Calculated properties

| compound | symmetry | case | functional | remark | atomic volume [Å³/atom] | experiment |
|---|---|---|---|---|---|---|
| Cu2O | No. 224 | under uniaxial strain of +1.5% in the [111] direction | DFT-PBE | - | 13.3 | unstrained Cu2O (Pn-3m): volume = 12.96 Å³/atom (diffraction) |
| sudovikovite (PtSe2) | - | - | r2SCAN+D3(BJ) | - | 21.0 | volume = 20.18 Å³/atom (diffraction) |
| Ba2O3Sr | No. 164 | at 2 GPa | PW91 | - | 19.8 | - |
| CdTe2Zn | No. 156 | at 1.5 GPa | DFT-PBEsol | - | 30.1 | - |
| C5Si4Sn | No. 160 | at 12 GPa | DFT-r2SCAN | - | 10.8 | - |
| chalcopyrite CuGaTe2 | - | - | PET-MAD-S 1.6 (machine-learned potential) | - | 27.4 | - |
| GaInMg2O5 | No. 194 | - | SevenNet-l3i5 (machine-learned potential) | - | 12.2 | - |
| Se | Pm-3m | - | r2SCAN+D4 | - | 22.0 | Se (P21/c): volume = 30.28 Å³/atom (diffraction) |
| SSeSn2 | No. 123 | under uniaxial strain of +1.6% in the [100] direction | DFT-PBEsol | - | 25.0 | - |
| InNbO4 | Cmmm | +1.2% biaxial strain in the (010) plane | DFT-PBEsol | - | 12.5 | unstrained InNbO4 (P2/c): volume = 11.96 Å³/atom (diffraction) |
| AlGaNP | No. 156 | under uniaxial strain of +2.4% in the [11-20] direction | DFT-PBE | - | 16.2 | - |
| HfO4Zr | No. 115 | -2% (001) biaxial strain | PET-MAD-S 1.6 (machine-learned potential) | - | 10.9 | - |
| LaCu2 | P6/mmm | - | SevenNet-l3i5 (machine-learned potential) | - | 20.7 | volume = 20.81 Å³/atom (diffraction) |
| Ni3Pd | No. 65 | under uniaxial strain of -0.5% in the [001] direction | DFT-PBE | - | 12.1 | - |
| Al2CoNi | No. 31 | - | PW91 | - | 12.2 | - |
| Al3Cu4Ru3 | No. 6 | - | DFT-r2SCAN | - | 12.8 | - |
| CdSnP2 | R3m | +0.75% uniaxial strain along [0001] | DFT-PBE | - | 27.1 | - |
| CsBrF6 | R-3 | -2.25% uniaxial strain along [0001] | DFT-PBEsol | - | 18.0 | unstrained CsBrF6 (R-3): volume = 17.48 Å³/atom (diffraction) |
| La2S2Te | No. 164 | - | DFT-r2SCAN | - | 30.5 | - |
| HgSb2Si | No. 160 | - | DFT (LDA) | - | 30.0 | - |
| ReW | No. 221 | at 16 GPa | MACE-MPA-0 (machine-learned potential) | - | 14.8 | - |
| α-MnS | No. 225 | - | DFT-PBE | not the ground state | 16.5 | volume = 17.82 Å³/atom (diffraction) |
| AlCo2Pb2 | No. 164 | - | EAM (force field) | - | 21.7 | - |
| Se3Sn2Sr2Te3 | No. 8 | - | DFT-PBEsol | - | 31.3 | - |